Computed values

| Compound | Symmetry | Case | Method | Result | measured |
|---|---|---|---|---|---|
| HfPdSb (hafnium palladium antimonide) | Pnma | - | DFT-r2SCAN | per-atom electron population of the occupied Hf(5d) states 3.2; normalized first moment of the occupied Hf 5d projected density of states about EF -2.75 eV; per-atom electron population of the occupied Pd(4d) states 9.3; normalized first moment of the occupied Pd 4d projected density of states about EF -4.13 eV; per-atom electron population of the occupied Sb(5s) states 1.4; normalized first moment of the occupied Sb 5s projected density of states about EF -11.14 eV | - |
| CuAl | Pnma | - | DFT-r2SCAN | absorption cross section per unit volume of a small sphere in water from 400 to 700 nm 9.3 μm²/μm³; absorption cross section per unit volume of a small sphere in water from 700 to 1350 nm 4.7 μm²/μm³ | - |
| NaGe(CO3)(PO4) | P21/m | - | DFT-r2SCAN | E_f -1.94 eV atom⁻¹ | - |
| Pd3GeSe | Pmc21 | - | DFT-r2SCAN | real part ε1 of the complex permittivity for 633 nm light -0.68; imaginary part of the dielectric constant at a wavelength of 633 nm 18 | - |
| La5Si2Te | I4/mcm | - | DFT-r2SCAN | La 5d partial density of states at the Fermi level per eV per La atom 0.81; La 4f partial density of states at the Fermi level per eV per La atom 0.074; Si 3p partial density of states at the Fermi level per eV per Si atom 0.16; Te 5s partial density of states at the Fermi level per eV per Te atom 0.019; Te 5p partial density of states at the Fermi level per eV per Te atom 0.059 | - |
| Tl2IrI2Br4 | C2/m | - | r²SCAN+rVV10 | in-plane me* 1.7 m_e; density-of-states mass of conduction electrons 2.2 m_e; effective density of states in the conduction band at 300 K 8e+19 cm⁻³; splitting between the lowest CB and the next like-spin CB 0.01 eV; hole effective mass mh* 1.4 m_e; hole effective mass parallel to the layers 1.3 m_e | - |
| YTaO4 (yttrium tantalum oxide) | P21/c | - | DFT-r2SCAN | C44 108 GPa; C55 73.2 GPa; C66 0.1 GPa; C15 25.5 GPa; C25 27.6 GPa; C35 -0.8 GPa | - |
| Ni3OF5 | P1 | - | r²SCAN+U | C24 -23.9 GPa; C25 -6.1 GPa; C26 -20.4 GPa; C34 0.2 GPa; C35 -1.4 GPa; C36 25.2 GPa | - |
| CaRh2IrC | P4/mmm | - | DFT-r2SCAN | per-atom electron population of the occupied Rh(4d) states 8.3; normalized first moment of the occupied Rh 4d projected density of states about EF -2.48 eV; per-atom electron population of the occupied Ir(5d) states 7.9; normalized first moment of the occupied Ir 5d projected density of states about EF -2.86 eV; per-atom electron population of the occupied C(2p) states 3.3; normalized first moment of the occupied C 2p projected density of states about EF -5.86 eV | - |
| Sc3Mn2RhSi3 (scandium manganese rhodium silicide) | Amm2 | - | DFT-r2SCAN | ⟨V_Bader⟩(Sc) 11.0 Å^3; ⟨V_Bader⟩(Mn) 14.6 Å^3; ⟨V_Bader⟩(Rh) 20.5 Å^3; ⟨V_Bader⟩(Si) 21.4 Å^3 | - |
| CdNpF6 (cadmium neptunium fluoride) | R-3 | - | DFT-HSE06 | calculated E_gap 4.25 eV | - |
| C2H8Br2N2Zn | Ima2 | - | r²SCAN+rVV10 | E above hull 73 meV per atom; E_coh 3.67 eV atom⁻¹; density ρ 2.84 g/cm3 | - |
| TlEuMo2O8 (thallium europium molybdenum oxide) | Pbcn | 151Eu Mössbauer effect | DFT-r2SCAN | δ(Eu) relative to EuF3 1.7 mm/s | - |
| LaIr2Ge2 | P4/nmm | - | DFT-r2SCAN | interband ε2 at 0.5 eV 35; interband ε2 at 0.75 eV 26; interband ε2 at 1 eV 42; interband ε2 at 1.25 eV 31; interband ε2 at 1.5 eV 26; interband ε2 at 2 eV 17 | - |
| C8H10N4 | P21/c | - | r²SCAN+rVV10 | volume per atom 8.1 Å³/atom | volume = 9.41 Å³/atom (293 K, diffraction) |
| Zn2As2O7 | C2/c | - | DFT-r2SCAN | shear modulus μ 37.5 GPa; Young modulus 95.8 GPa; Poisson's ratio σ 0.28; density ρ 4.79 g/cm3; inverse volume compressibility 55.3 GPa; A^U 1.5 | - |
| SrMnHf2N4 | Cmcm | - | DFT-r2SCAN | net spin moment 0.00 μB per atom | - |
| Ti3CuIn | C2/m | - | DFT-r2SCAN | worst-axis resistivity scaling figure of merit ρ0 × λ 49.7 ×10⁻¹⁶ Ω m² | - |
| intermetallic Ba2Pt3Ga | Pmm2 | - | DFT-r2SCAN | reflectance (λ = 450 nm) 44 %; reflectance (λ = 550 nm) 43 %; reflectance (λ = 633 nm) 41 %; reflectance (λ = 650 nm) 41 % | - |
| Zr3AsN | Cmcm | - | DFT-r2SCAN | Zr 4d partial density of states at the Fermi level per eV per Zr atom 0.43; As 4s partial density of states at the Fermi level per eV per As atom 0.008; As 4p partial density of states at the Fermi level per eV per As atom 0.074; N 2p partial density of states at the Fermi level per eV per N atom 0.057 | - |
| Ho2Rh3Ge5 (holmium rhodium germanide) | Ibam | - | DFT-r2SCAN | Drude plasma energy ħΩ_p 2.62 eV; r.m.s. Fermi speed 3.37 ×10⁵ m/s; resistivity–mean free path product (ρλ) 26.6 ×10⁻¹⁶ Ω m²; lowest Drude plasma frequency 2.35 eV; largest intraband plasma frequency 2.86 eV; resistivity × MFP along the best axis 23.4 ×10⁻¹⁶ Ω m² | - |
| Cs7Np3O6Cl12 | I-43d | - | r²SCAN+U | volume per atom 30.9 Å³/atom | - |
| intermetallic YScRuPt | P4mm | - | DFT-r2SCAN | unscreened intraband plasma energy 3.92 eV; unscreened plasma energy (minimum over polarisation directions) 3.25 eV; first (lowest) plasmon energy 11.85 eV; −ε′/ε″ (633 nm) 0.41; solar absorptivity of the opaque material 39 %; luminous transmittance T_lum for a 10 nm thin film 32 % | - |
| Re4Ge7 (rhenium germanide) | P-4c2 | - | DFT-r2SCAN | conduction-band effective mass 1.70 m_e | - |
| YMg2Sn2 | Cmcm | - | DFT-r2SCAN | real part ε1 of the complex permittivity for 633 nm light -3.4; imaginary part of the dielectric constant at a wavelength of 633 nm 26 | - |
| Mg6Bi3Sb (magnesium bismuth antimonide) | Cmc21 | - | r²SCAN+rVV10 | EFG Vzz (Sb) -7.54 ×10²¹ V/m²; EFG asymmetry (Sb) 0.24; abs(CQ) for Sb 99.0 MHz; highest Sb NQR frequency 29.4 MHz | - |
| Li2Mg3GeSi | R3m | - | r²SCAN shifted to the HSE06 gap | refractive index extrapolated to infinite wavelength 3.77; electronic part of the relative permittivity (εel) 14.2; index of refraction at 589 nm 4.76; optical anisotropy Δn in the long-wavelength limit 0.067; Δn at 589 nm 0.184; photon energy hν at the 1 per micron onset of direct absorption 1.29 eV | - |
| CaSc2GaO (calcium scandium gallium oxide) | P4/mmm | - | DFT-r2SCAN | C11 185 GPa; C12 65.4 GPa; C13 35.0 GPa; C33 178 GPa; C44 60.8 GPa; C66 77.8 GPa | - |
| Nb2V4Zn3N3 (niobium vanadium zinc nitride) | C2/c | - | DFT-r2SCAN | Drude plasma energy ħΩ_p 2.53 eV; r.m.s. Fermi speed 2.45 ×10⁵ m/s; resistivity–mean free path product (ρλ) 20.1 ×10⁻¹⁶ Ω m²; lowest Drude plasma frequency 1.86 eV; largest intraband plasma frequency 2.85 eV; resistivity × MFP along the best axis 15.5 ×10⁻¹⁶ Ω m² | - |
| Y2FeSi | Amm2 | - | DFT-r2SCAN | real part ε1 of the complex permittivity for 633 nm light 3.1; imaginary part of the dielectric constant at a wavelength of 633 nm 16 | - |
| C2H5O3Re | P21/c | - | DFT-HSE06 | calculated Eg (direct) 5.10 eV; calculated band gap with SOC 5.00 eV; calculated lowest direct bandgap including spin-orbit interaction 5.03 eV | - |
| C4H9NO2 | C2/c | - | r²SCAN+rVV10 | electron effective mass me* at 5° from the (001) normal 4.8 m_e; electron effective mass along the b axis 6.7 m_e; effective electron mass at 5° to the a direction 16 m_e | - |